1. orthorhombic Al₃Ga₂P₅ [Imm2, #44]: DFT (r2SCAN) mass per unit volume 3.055 g/cm^3, ⟨dNN⟩ 2.364 Å, cell parameter a 3.865 Å, unit-cell edge length b 19.32 Å, cell parameter along the c axis 5.463 Å, average distance between Ga and its 4 nearest neighbours 2.365 Å
2. brownmillerite-type dicalcium aluminate: DFT (r2SCAN) mass per unit volume 3.490 g/cm^3, ⟨dNN⟩ 1.924 Å, cell parameter a 14.40 Å, unit-cell edge length b 5.410 Å, cell parameter along the c axis 5.233 Å, average distance between Al and its 4 nearest neighbours 1.827 Å [experimental value: density 3480 kg/m³ (orthorhombic, prepared at 2500 MPa, X-ray density), a = 14.469 Å (powder, Rietveld refinement, on the paper's own axes)]
3. monoclinic In₆SeS [P2/m, #10]: DFT (r2SCAN) mass per unit volume 6.388 g/cm^3, ⟨dNN⟩ 2.917 Å, average distance between Se and its 6 nearest neighbours 2.900 Å, average distance between S and its 6 nearest neighbours 2.846 Å
4. monoclinic Al₅N₃As₂ [C2, #5]: hybrid DFT (HSE06) mass per unit volume 3.808 g/cm^3, ⟨dNN⟩ 2.017 Å, cell parameter a 10.68 Å, unit-cell edge length b 4.864 Å, cell parameter along the c axis 7.629 Å, conventional-cell β 134.0 °
5. triclinic La₅YP₂S₄ [P1, #1]: DFT (r2SCAN) mass per unit volume 5.282 g/cm^3, ⟨dNN⟩ 2.882 Å, cell parameter a 7.206 Å, unit-cell edge length b 7.208 Å, cell parameter along the c axis 7.212 Å, average distance between Y and its 6 nearest neighbours 2.858 Å
6. cubic Hf₃Ag [Pm-3n, #223]: DFT (r2SCAN) mass per unit volume 13.01 g/cm^3, ⟨dNN⟩ 2.819 Å, cell parameter a 5.476 Å, average distance between Hf and its 14 nearest neighbours 3.182 Å
7. orthorhombic K₂Na₃LiNi₂O₄ [C222, #21]: DFT (PBEsol) mass per unit volume 3.048 g/cm^3, ⟨dNN⟩ 2.110 Å, cell parameter a 6.336 Å, unit-cell edge length b 9.090 Å, cell parameter along the c axis 6.347 Å, average distance between Na and its 4 nearest neighbours 2.353 Å
8. orthorhombic Mg₂PtS₄ [Imma, #74]: DFT (r2SCAN) mass per unit volume 4.438 g/cm^3, ⟨dNN⟩ 2.405 Å, cell parameter a 7.217 Å, unit-cell edge length b 7.375 Å, cell parameter along the c axis 10.46 Å, average distance between Pt and its 6 nearest neighbours 2.416 Å
9. BaSrRh2Co2Sn4 [Imma]: DFT (r2SCAN) mass per unit volume 7.824 g/cm^3, ⟨dNN⟩ 2.769 Å, cell parameter a 6.430 Å, unit-cell edge length b 6.448 Å, cell parameter along the c axis 20.96 Å, average distance between Ba and its 18 nearest neighbours 3.528 Å
10. tetragonal Sr₂La₆LiMg₃ [I4mm, #107]: DFT (r2SCAN) mass per unit volume 4.145 g/cm^3, ⟨dNN⟩ 3.507 Å, cell parameter a 5.656 Å, cell parameter along the c axis 27.26 Å, average distance between Mg and its 13 nearest neighbours 3.626 Å, average distance between Li and its 13 nearest neighbours 3.628 Å
11. YScPt2Ag2 [Pm]: DFT (r2SCAN) mass per unit volume 10.64 g/cm^3, ⟨dNN⟩ 2.792 Å, average distance between Y and its 11 nearest neighbours 3.043 Å, average distance between Sc and its 11 nearest neighbours 3.033 Å
12. monoclinic Nb₈ReWMo₂ [C2/m, #12]: DFT (PBEsol) mass per unit volume 10.88 g/cm^3, ⟨dNN⟩ 2.752 Å, cell parameter a 9.068 Å, unit-cell edge length b 9.062 Å, cell parameter along the c axis 5.349 Å, conventional-cell β 115.0 °
13. Ce4Cu4O4TeS3 [I4mm]: DFT (PBEsol) mass per unit volume 7.046 g/cm^3, ⟨dNN⟩ 2.361 Å, cell parameter a 5.526 Å, cell parameter along the c axis 17.02 Å, average distance between Te and its 4 nearest neighbours 2.599 Å, average distance between S and its 4 nearest neighbours 2.387 Å
14. SnGe2SSe5 [Cm]: r²SCAN+D3(BJ) mass per unit volume 5.405 g/cm^3, ⟨dNN⟩ 2.519 Å, cell parameter a 6.318 Å, unit-cell edge length b 10.91 Å, cell parameter along the c axis 6.156 Å, conventional-cell β 90.70 °
15. Pt6AgAu3Cu4 [P1]: DFT (r2SCAN) mass per unit volume 16.93 g/cm^3, ⟨dNN⟩ 2.652 Å, cell parameter a 4.859 Å, unit-cell edge length b 7.173 Å, cell parameter along the c axis 7.174 Å, average distance between Ag and its 12 nearest neighbours 2.791 Å
16. orthorhombic Cu₃Ag₂Cd [Cmmm, #65]: DFT (r2SCAN) mass per unit volume 9.642 g/cm^3, ⟨dNN⟩ 2.698 Å, cell parameter a 4.050 Å, unit-cell edge length b 12.14 Å, cell parameter along the c axis 7.269 Å, average distance between Cd and its 12 nearest neighbours 2.791 Å
17. triclinic W₄Sn₂Te₇SSe₄ [P1, #1]: rev-vdW-DF2 mass per unit volume 7.930 g/cm^3, ⟨dNN⟩ 2.631 Å, cell parameter a 6.940 Å, unit-cell edge length b 7.847 Å, cell parameter along the c axis 10.08 Å, average distance between S and its 3 nearest neighbours 2.606 Å
18. Ti3Ir3Si2Ge [P-6]: DFT (r2SCAN) mass per unit volume 10.65 g/cm^3, ⟨dNN⟩ 2.492 Å, cell parameter a 6.346 Å, cell parameter along the c axis 3.795 Å, average distance between Ge and its 9 nearest neighbours 2.632 Å, average distance between Si and its 9 nearest neighbours 2.552 Å
19. rhombohedral Mg₂AlGa₃O₈ [R-3m, #166]: DFT (r2SCAN) mass per unit volume 4.821 g/cm^3, ⟨dNN⟩ 1.949 Å, cell parameter a 5.875 Å, cell parameter along the c axis 14.27 Å, average distance between Al and its 6 nearest neighbours 1.934 Å, average distance between Ga and its 6 nearest neighbours 1.995 Å
20. monoclinic SrNb₂O₆ (strontium metaniobate) [C2/m, #12]: DFT (r2SCAN) mass per unit volume 4.624 g/cm^3, ⟨dNN⟩ 1.938 Å, cell parameter a 9.994 Å, unit-cell edge length b 3.868 Å, cell parameter along the c axis 7.546 Å, conventional-cell β 114.5 ° [experimental value: SrNb2O6 (monoclinic, P21/c): density 5.11 g/cm³ (298 K)]
21. monoclinic Ba₄SiGeO₈ [Pm, #6]: hybrid DFT (HSE06) mass per unit volume 5.038 g/cm^3, ⟨dNN⟩ 1.969 Å, cell parameter a 5.878 Å, unit-cell edge length b 5.830 Å, cell parameter along the c axis 7.744 Å, conventional-cell β 104.9 °
22. orthorhombic Ag₂HgSiSe₄ [Pmn2₁, #31]: DFT (PBEsol) mass per unit volume 6.291 g/cm^3, ⟨dNN⟩ 2.409 Å, cell parameter a 8.094 Å, unit-cell edge length b 7.211 Å, cell parameter along the c axis 6.877 Å, average distance between Ag and its 4 nearest neighbours 2.603 Å
23. rhombohedral NbCo₃NiAg [R3m, #160]: DFT (PBEsol) mass per unit volume 9.920 g/cm^3, ⟨dNN⟩ 2.470 Å, cell parameter a 4.667 Å, cell parameter along the c axis 11.61 Å, average distance between Co and its 6 nearest neighbours 2.342 Å, average distance between Ni and its 6 nearest neighbours 2.358 Å
24. cubic Sr₆AlInO₂ [Fm-3m, #225]: DFT (r2SCAN) mass per unit volume 4.156 g/cm^3, ⟨dNN⟩ 2.810 Å, cell parameter a 10.38 Å, average distance between In and its 12 nearest neighbours 3.670 Å, average distance between Al and its 12 nearest neighbours 3.670 Å
25. orthorhombic CuAuSn₈ [C222, #21]: DFT (r2SCAN) mass per unit volume 8.123 g/cm^3, ⟨dNN⟩ 2.796 Å, cell parameter a 6.408 Å, unit-cell edge length b 12.00 Å, cell parameter along the c axis 6.435 Å, average distance between Au and its 8 nearest neighbours 2.893 Å
26. YLuCl2Br4 [C2]: r²SCAN+D3(BJ) mass per unit volume 4.141 g/cm^3, ⟨dNN⟩ 2.674 Å, cell parameter a 7.023 Å, unit-cell edge length b 11.81 Å, cell parameter along the c axis 6.722 Å, conventional-cell β 109.7 °
27. cubic Cs₃KAu₄ [Im-3m, #229]: DFT (r2SCAN) mass per unit volume 6.819 g/cm^3, ⟨dNN⟩ 3.646 Å, cell parameter a 8.420 Å, average distance between Cs and its 8 nearest neighbours 3.646 Å, average distance between K and its 8 nearest neighbours 3.646 Å
28. cubic Ba₃RaTe₄ [Pm-3m, #221]: hybrid DFT (HSE06) mass per unit volume 5.335 g/cm^3, ⟨dNN⟩ 3.549 Å, cell parameter a 7.097 Å, average distance between Ra and its 6 nearest neighbours 3.549 Å, average distance between Ba and its 6 nearest neighbours 3.549 Å
29. cubic Cr₁₂Pd₃Rh [Fm-3, #202]: DFT (r2SCAN) mass per unit volume 8.832 g/cm^3, ⟨dNN⟩ 2.261 Å, cell parameter a 9.231 Å, average distance between Rh and its 12 nearest neighbours 2.536 Å, average distance between Pd and its 12 nearest neighbours 2.596 Å
30. monoclinic Sn₂GeSi₄C₃ [Cm, #8]: DFT (r2SCAN) mass per unit volume 4.928 g/cm^3, ⟨dNN⟩ 2.075 Å, cell parameter a 20.04 Å, unit-cell edge length b 3.225 Å, cell parameter along the c axis 4.905 Å, conventional-cell β 102.9 °
31. Cs4Ca4AsPSb2 [I4mm]: DFT (r2SCAN) mass per unit volume 3.607 g/cm^3, ⟨dNN⟩ 3.286 Å, cell parameter a 7.479 Å, cell parameter along the c axis 17.14 Å, average distance between As and its 4 nearest neighbours 3.012 Å, average distance between P and its 4 nearest neighbours 2.926 Å
32. orthorhombic ScHfZrAl₃ [Imm2, #44]: DFT (r2SCAN) mass per unit volume 5.761 g/cm^3, ⟨dNN⟩ 2.966 Å, cell parameter a 4.272 Å, unit-cell edge length b 8.334 Å, cell parameter along the c axis 12.81 Å, average distance between Zr and its 12 nearest neighbours 2.994 Å